{"compound": "CaBi2O4", "space_group": "C2/m, monoclinic", "method": "HSE06+D3", "magnetization M [μB/atom]": 0.00}
{"compound": "Gd2PdAs2", "space_group": "P63/mmc, hexagonal", "method": "DFT (r2SCAN)", "remark": "the magnetic order is undecided", "magnetization M [μB/atom]": 0.00}
{"compound": "Zn5In2Te8", "space_group": "I-4m2", "method": "r²SCAN+rVV10", "κph,a (300 K, r2SCAN BTE) [W/mK]": 4.58, "r2SCAN lattice thermal conductivity κL in the b direction at 300 K from the phonon Boltzmann equation [W/mK]": 4.58, "c-axis phonon thermal conductivity κph at T = 300 K (Boltzmann transport equation, r²SCAN meta-GGA) [W/mK]": 4.50, "r2SCAN BTE mean free path Λ50 at 50% thermal conductivity accumulation at 300 K [nm]": 79.8, "isotropic average of the lattice thermal conductivity tensor at 300 K without isotopic disorder (phonon Boltzmann equation, r2SCAN meta-GGA) [W/mK]": 4.64, "relative weight of four-phonon processes in the scattering of heat-conducting phonons at 300 K (r2SCAN Boltzmann transport) [%]": 13.8}
{"compound": "(201)-oriented YHf3N4 surface", "space_group": "C2/m, monoclinic", "method": "DFT (r2SCAN)", "surface energy γ [J/m2]": 1.87}
{"compound": "NiSn(BO3)2", "space_group": "R-3, rhombohedral", "method": "r²SCAN+U", "MFP above which phonons contribute half of κL at 300 K from the Boltzmann transport equation with r²SCAN+U [nm]": 66.7, "Γ_4ph/Γ_total of heat-carrying phonons at 300 K (r2SCAN+U, BTE) [%]": 3.3, "κL/κL,bulk for 50 nm grains at 300 K (r2SCAN+U) [%]": 43.9}
{"compound": "Th6N5", "space_group": "C2/m", "method": "DFT (r2SCAN)", "shear modulus μ [GPa]": 73, "tensile modulus [GPa]": 187}
{"compound": "(11-21)-oriented Nb2Fe3Al surface", "space_group": "P63/mmc, hexagonal", "method": "DFT (r2SCAN)", "surface energy γ [J/m2]": 2.59}
{"compound": "BiGeTe3", "space_group": "P-31m, trigonal", "method": "r²SCAN+D4", "magnetization M [μB/atom]": 0.00}
{"compound": "(111)-oriented Ti(CO3)2 surface", "space_group": "Pa-3, cubic", "method": "DFT (r2SCAN)", "ionization energy [eV]": 7.87}
{"compound": "BiMg2FeO6", "space_group": "R3, rhombohedral", "method": "r²SCAN+U", "maximum magnetic moment on an individual atom [Bohr magnetons]": 3.96, "saturation magnetisation μ_0M_s [T]": 0.00, "energy change from FM to the most stable non-FM ordering [meV per magnetic atom]": -1}
{"compound": "TiWRe", "space_group": "P4mm, tetragonal", "method": "DFT (r2SCAN)", "ρ [g/cm³]": 15.11, "E_compound − E_competing phases [meV per atom]": 75, "cohesive energy per atom [eV/atom]": 7.02, "total density of states (TDOS) at EF [per eV per atom]": 0.48}
{"compound": "Sc3Co2ZnIn3", "space_group": "P-62m", "system": "gap: HSE06, wavelength: 248, period: 100, width: 30, height: 150", "method": "Meep, on r²SCAN", "wire-grid polarizer extinction ratio at 248 nm [dB]": 24.7, "wire-grid transmission for the passed polarisation at 248 nm [%]": 48}
{"compound": "ScIn3S6", "space_group": "I41/amd", "system": "(001) surface", "method": "r²SCAN+rVV10", "ionization energy [eV]": 6.20}
{"compound": "LiCaAs", "space_group": "Pnma", "method": "AMSET without the carriers' screening of phonons (r²SCAN's bands fitted to HSE06's, with spin-orbit coupling)", "relative contribution of polar optical phonons to hole scattering in the pure crystal at 900 K [%]": 98, "thermoelectric power factor (PF) anisotropy ratio, best/worst axis, with hole doping optimized for the best axis (AMSET, T = 900 K)": 1.6, "p-type PF_max (AMSET, best axis, 900 K) [μW/(cm K²)]": 8.6, "electrical conductivity σ computed with AMSET for 10¹⁹ cm⁻³ hole doping at 900 K [S/cm]": 16, "AMSET carrier mobility at a p-type doping level of 10¹⁹ cm⁻³ and T = 900 K [cm²/Vs]": 10}
{"compound": "BiO2", "space_group": "C2/c, monoclinic", "method": "r²SCAN+rVV10", "κph,a (300 K, r2SCAN BTE) [W/mK]": 5.49, "r2SCAN lattice thermal conductivity κL in the b direction at 300 K from the phonon Boltzmann equation [W/mK]": 4.38, "c-axis phonon thermal conductivity κph at T = 300 K (Boltzmann transport equation, r²SCAN meta-GGA) [W/mK]": 5.75, "r2SCAN BTE mean free path Λ50 at 50% thermal conductivity accumulation at 300 K [nm]": 20.0, "isotropic average of the lattice thermal conductivity tensor at 300 K without isotopic disorder (phonon Boltzmann equation, r2SCAN meta-GGA) [W/mK]": 4.92, "relative weight of four-phonon processes in the scattering of heat-conducting phonons at 300 K (r2SCAN Boltzmann transport) [%]": 8.4}
{"compound": "ScTiSn", "space_group": "P4/nmm", "method": "DFT (r2SCAN)", "ρ [g/cm³]": 5.41, "E_compound − E_competing phases [meV per atom]": -7, "cohesive energy per atom [eV/atom]": 4.58, "total density of states (TDOS) at EF [per eV per atom]": 0.63}
{"compound": "(111)-oriented cubic double perovskite Ba2YIrO6 surface", "method": "DFT (r2SCAN)", "WF [eV]": 1.59}
{"compound": "BiPdSbO6", "space_group": "P312, trigonal", "method": "hybrid DFT (HSE06)", "computed Eg [eV]": 1.90}
{"compound": "BaCoO2", "space_group": "P3121, trigonal", "measured": "volume = 16.62 Å³/atom (diffraction)", "method": "r²SCAN+U+rVV10", "volume [Å^3/atom]": 16.6}
{"compound": "Y3CBi", "space_group": "Cmmm", "system": "(110) surface", "method": "DFT (r2SCAN)", "WF [eV]": 3.07}
{"compound": "LiGd4CuO8", "space_group": "Cmmm, orthorhombic", "method": "DFT (r2SCAN)", "volume [Å^3/atom]": 12.7}
{"compound": "ScP5O14", "space_group": "Pnma, orthorhombic", "method": "DFT (r2SCAN)", "K0 [GPa]": 64}
{"compound": "MgCoTi(PO4)3", "space_group": "R3c, rhombohedral", "method": "r²SCAN+U", "enthalpy of formation [eV/atom]": -2.55}
{"compound": "BeCdGe2As4", "space_group": "I-4, tetragonal", "method": "DFT (r2SCAN)", "volume [Å^3/atom]": 22.4}
{"compound": "B4C", "space_group": "Cm, monoclinic", "method": "at 0 K, r²SCAN", "largest linear electro-optic coefficient at constant strain [pm/V]": 0.23, "largest clamped electro-optic figure of merit n³r/ε with ε along the field [pm/V]": 0.56, "maximum clamped electro-optic figure of merit n³r [pm/V]": 4.09}
{"compound": "(110)-oriented NaCl-type SnTe surface", "method": "r²SCAN+rVV10", "surface energy γ [J/m2]": 0.41}
{"compound": "Ca6Pt5", "space_group": "Immm, orthorhombic", "method": "DFT (r2SCAN)", "ρ [g/cm³]": 8.09, "E_compound − E_competing phases [meV per atom]": 38, "cohesive energy per atom [eV/atom]": 4.63, "total density of states (TDOS) at EF [per eV per atom]": 0.27}
{"compound": "W5N6", "space_group": "P63/mcm, hexagonal", "method": "DFT (r2SCAN)", "ρ [g/cm³]": 14.36, "E_compound − E_competing phases [meV per atom]": 172, "cohesive energy per atom [eV/atom]": 6.58, "total density of states (TDOS) at EF [per eV per atom]": 0.02}
{"compound": "Ag3AsSe4", "space_group": "Pmn21, orthorhombic", "system": "without spin polarization", "method": "r²SCAN+rVV10", "enthalpy of formation [eV/atom]": -0.08}
{"compound": "ZnAuGaS3", "space_group": "Cm", "method": "HSE06 with spin-orbit coupling where it matters, over all directions", "electron effective mass m* [mₑ]": 0.18}
{"compound": "NbRhSb", "space_group": "Pnma, orthorhombic", "method": "DFT (r2SCAN)", "maximum magnetic moment on an individual atom [Bohr magnetons]": 0.57, "saturation magnetisation μ_0M_s [T]": 0.00, "abs((N_↑ − N_↓)/(N_↑ + N_↓)) at EF [%]": 0.00, "energy change from FM to the most stable non-FM ordering [meV per magnetic atom]": -12}
{"compound": "Sc4O4TeS2", "space_group": "Amm2, orthorhombic", "method": "hybrid DFT (HSE06)", "computed Eg [eV]": 1.21}